First-principles data

zinc-blende cadmium sulfide in F$\bar{4}$3m / PET-MAD-S 1.6 (machine-learned potential) / mean atomic volume: 25.4 Å³/atom; vs measured: volume 24.81 Å³/atom (diffraction)